Calculations on the (231) surface of PdPt4 (I4/m) with r²SCAN yield a work function of 5.40 eV.
With r²SCAN, we obtain for the (131) surface of MnCoB3 (Cmcm) a work function of 5.01 eV.
With r²SCAN, we obtain for the (1 3 0) In2PdSr surface (Cmcm, no. 63) a work function of 3.53 eV.
Calculations on the (211) surface of Hf2Si (I4/mcm) with PBEsol yield a work function of 4.21 eV.
Calculations on the (0001) CuPtBa2 surface (P63/mmc, no. 194) with r2SCAN+rVV10 yield a work function of 2.57 eV.
With r²SCAN, we obtain for the (2 2 1) Be5Co3 surface (Cmmm, no. 65) (no spin) a work function of 5.07 eV.
With r²SCAN, we obtain for the (1 1 -2) Al7La2 surface (C2/m, no. 12) a work function of 3.72 eV.
Calculations on the (1 0 0) InHg2Zr5 surface (I4/mmm, no. 139) with r²SCAN yield a work function of 3.83 eV.
Calculations on the (150) surface of Ca2Pd4Ga3 (Cmce) with r²SCAN yield a work function of 3.60 eV.
Calculations on the (10-1-1) 1T-titanium ditelluride surface with r²SCAN yield a work function of 5.26 eV. As measured, TiTe2 (1T-CdI2 type, P-3m1) has a work function of 5.5 eV ((001) face, very-low-energy electron diffraction).
With r²SCAN, we obtain for the (10-13) Ir3TiMg2 surface (P-3m1, no. 164) a work function of 4.36 eV.
With r²SCAN, we obtain for the (1 0 3) Ru3Hf5 surface (P4/mmm, no. 123) a work function of 4.17 eV.